First-principles data

Crystal & Space group & Case & Method & Remark & Result & measured \\
\hline
Mg$_{4}$CaSr$_{5}$Ba$_{6}$ & C2/m, no. 12 & (010)-plane biaxial strain: -1% & r²SCAN & - & density of states within about 0.4 eV of the Fermi level 1.157 states/eV per atom; mean in-plane stress, positive in tension -0.214 GPa & - \\
Ru$_6$CuRhAl$_{16}$ & C2/m & +3% biaxial strain in (001), no Poisson relaxation & r²SCAN & - & density of states within about 0.4 eV of the Fermi level 0.249 states/eV per atom; energy relative to the unstrained cell 27.98 meV/atom; mean in-plane stress, positive in tension 10.11 GPa & - \\
Zr4N & Pm-3m & - & MS2 & - & density of states within about 0.2 eV of the Fermi level 0.826 states/eV per atom & - \\
Ba2Ag3Se2S2 & I4/mmm & - & vdW-DF3-opt2 & - & density of states within about 0.2 eV of the Fermi level 0.247 states/eV per atom & - \\
C$_{2}$H$_{2}$BClF$_{3}$N & P$\bar{1}$, no. 2 & pressure: 1.5 GPa & r²SCAN+D3(BJ)-ATM & doubtful & hole mass (harmonic mean over directions) 4.278 m_e & - \\
ordered Hf$_{0.75}$Zr$_{0.25}$O$_{2}$ & Amm2, no. 38 & - & r²SCAN & - & theoretical smallest direct gap 5.062 eV & - \\
FeMnSr$_{3}$O$_{7}$ & Cmcm, no. 63 & - & HSE12s & not the ground state & density of states within about 0.4 eV of the Fermi level 0.048 states/eV per atom; spin polarisation near the Fermi level 93.10 %; largest spin moment on one atom 3.737 μB & - \\
IF$_{5}$ & Cmc2$_{1}$, no. 36 & - & rev-vdW-DF2 & doubtful: two programs disagree under rev-vdW-DF2 & volume 16.7 Å³ per atom & IF5 (C2/c): volume 15.91 Å³/atom (diffraction) \\